Calculated properties

PET-OMat-S (machine-learned potential) gives V2Ru [P-3m1] a V/N of 13.4 A^3/atom.

HISS gives KSe8 [I4/mmm] a V/N of 35.5 A^3/atom.

r2SCAN meta-GGA gives Ni3Ge [P63/mmc] a V/N of 11.0 A^3/atom.

optB88-vdW gives BaAg2Sn2 [I4/mmm] ((100) in-plane biaxial strain of -0.75%) a V/N of 28.2 A^3/atom. Experiment gives unstrained BaAg2Sn2 (I4/mmm) a volume of 26.26 Å³/atom (diffraction).

HSE06 hybrid DFT predicts that SrCdAg5 [I-4m2] has a V/N of 21.5 A^3/atom.

GGA-PBEsol gives ordered GeS0.5Te0.5 [Cm] ((100) in-plane biaxial strain of +1.5%) a V/N of 23.1 A^3/atom.

r2SCAN meta-GGA gives ordered Ba0.5Sr0.25Ca0.25CO3 [Pm] a V/N of 14.0 A^3/atom.

mBEEF predicts that Zr2Mo3Ir [R-3m] has a V/N of 17.4 A^3/atom.

r2SCAN meta-GGA predicts that AgCu8 [I4/mmm] ((001) in-plane biaxial strain of +2.4%) has a V/N of 12.2 A^3/atom.

SevenNet-l3i5 (machine-learned potential) gives TiRuGe [P-6m2] a V/N of 15.1 A^3/atom.

PET-MAD-S 1.6 (machine-learned potential) predicts that TiSi2C3 [Pmm2] has a V/N of 11.2 A^3/atom.

GGA-PBEsol gives ordered In0.5Ga0.5P0.5Sb0.5 [Pmm2] ((100) in-plane biaxial strain of +1%) a V/N of 27.2 A^3/atom.

r2SCAN meta-GGA gives ordered Sn0.75Ge0.25O2 [Pmmm] a V/N of 11.4 A^3/atom.

HSEsol gives ZrIr2Zn [Fm-3m] a V/N of 15.2 A^3/atom.

DFT-LDA predicts that NbMo2C2N [Amm2] has a V/N of 10.3 A^3/atom.

rev-vdW-DF2 predicts that BTe [P-3m1] has a V/N of 21.0 A^3/atom.

GGA-PBEsol gives LiMnSb [P4/nmm] (remark: not the ground state) a V/N of 20.8 A^3/atom.

MS-B86bl gives Li2TlAsI6 [R-3] a V/N of 40.4 A^3/atom.

optPBE-vdW predicts that In5AsSb4 [I-4] has a V/N of 35.5 A^3/atom.

DFT-LDA predicts that Ru2Al3 [I4/mmm] (+1% [100] uniaxial strain) has a V/N of 13.3 A^3/atom.

PBEsol+D3(BJ) predicts that ordered Mg0.5Zn0.5S0.75Te0.25 [R3m] ((0001) in-plane biaxial strain of +1.5%) has a V/N of 22.8 A^3/atom.

r2SCAN meta-GGA predicts that Pb2ZnS3 [Immm] has a V/N of 23.1 A^3/atom.

GFN1-xTB (tight binding) gives ordered PbSe0.8Te0.2 [R-3m] ((0001) in-plane biaxial strain of -2%) a V/N of 26.4 A^3/atom.

GGA-PBEsol predicts that beryllium oxide [I4/m] ((001) in-plane biaxial strain of +1.5%) has a V/N of 8.2 A^3/atom. Measurements on unstrained BeO (P63mc) find a volume of 6.90 Å³/atom (diffraction).

TM predicts that ZnO [F-43m] has a V/N of 12.0 A^3/atom. In the lab, ZnO (P63mc) shows a volume of 11.90 Å³/atom (293 K, diffraction).

HSE06 hybrid DFT predicts that WTaGeSi3 [Amm2] has a V/N of 14.3 A^3/atom.

r2SCAN+SOC predicts that ordered Mg0.4Hg0.6S [R-3m] has a V/N of 19.7 A^3/atom.

GGA-PBEsol gives strontium pyrophosphate [C2/m] a V/N of 14.6 A^3/atom. In experiments on Sr2P2O7 (Pna21), the volume is 14.42 Å³/atom (diffraction).

HISS+SOC gives Rh2CuSn [P4/mmm] a V/N of 14.4 A^3/atom. Measurements on Rh2CuSn (Fm-3m) find a volume of 14.51 Å³/atom (diffraction).

GGA-PBEsol predicts that AgZn2AlSe2S2 [Fmm2] has a V/N of 21.5 A^3/atom.

TM predicts that Nb3Mo5 [Amm2] has a V/N of 16.3 A^3/atom.

HSE06 hybrid DFT predicts that ZrRu2Ge [Fm-3m] has a V/N of 15.0 A^3/atom.